Simulation summary

crystal & space group & system & method & remark & result & lab value \\
\hline
Cu4Ti3 & I4/mmm, No. 139 & uniaxially strained by -0.8% along [001] & r2SCAN meta-GGA & - & DOS near E_F (about ±0.2 eV) 0.393 states/eV per atom; spin polarisation of the electronic states near the Fermi level -7.60 %; largest single-site spin moment (m_max) 0.393 μ_B; strain energy 0.565 meV atom⁻¹; tension-positive uniaxial stress -1.228 GPa & unstrained Cu4Ti3 (I4/mmm): ordered moment = 0.17 μB (single crystal, for Ti, 5 K, single-crystal neutron diffraction) \\
Zr5Ni4Al & P4/m & -0.8% uniaxial strain along [110] & r2SCAN meta-GGA & - & DOS near E_F (about ±0.2 eV) 0.622 states/eV per atom; strain energy 0.507 meV atom⁻¹; tension-positive uniaxial stress -1.069 GPa & - \\
RhTi & P4/mmm, No. 123 & under biaxial strain of -2% in the (001) plane & DFT (PBEsol) & - & DOS near E_F (about ±0.2 eV) 1.170 states/eV per atom; average Fermi velocity 3.884 10⁵ m/s; mean biaxial stress (tension positive) -6.791 GPa & - \\
Sn4HgPt3Ba2 & P-4m2, No. 115 & - & HSEsol+SOC & doubtful & DOS near E_F (about ±0.2 eV) 0.349 states/eV per atom & - \\
Ru2Mo2W & I4mm, No. 107 & - & v2-sregTM & - & DOS near E_F (about ±0.2 eV) 0.943 states/eV per atom & - \\
RhCr & Pm-3m, No. 221 & - & r2SCAN+SOC & - & DOS near E_F (about ±0.2 eV) 1.057 states/eV per atom; largest single-site spin moment (m_max) 2.991 μ_B; highest atom-resolved orbital moment m_L in absolute value 0.023 μ_B; relative energy E_rel (reference: Pmma structure) -125.1 meV atom⁻¹ & - \\
Ba2Zn7Tl & P-4m2 & - & optPBE-vdW & - & DOS near E_F (about ±0.2 eV) 0.702 states/eV per atom & - \\
PtLaMg2 & Cmcm, No. 63 & - & r2SCAN+SOC & - & DOS near E_F (about ±0.2 eV) 0.506 states/eV per atom & - \\